Simulation summary

Formula, Space group, System, measured, Theory, Remark, Result
orthorhombic BiO8SbSc2, Immm, -, -, r2SCAN, -, computed band gap 1.10 eV
Cs2NaCeCl6, Fm-3m, "Ba substituting for Cs, 1 in 8", "Cs2NaCeCl6 (Fm-3m): optical gap 3.52 eV (nanostructure, UV-vis absorption)", r2SCAN0, doubtful, computed widest gap near the Fermi level 5.004 eV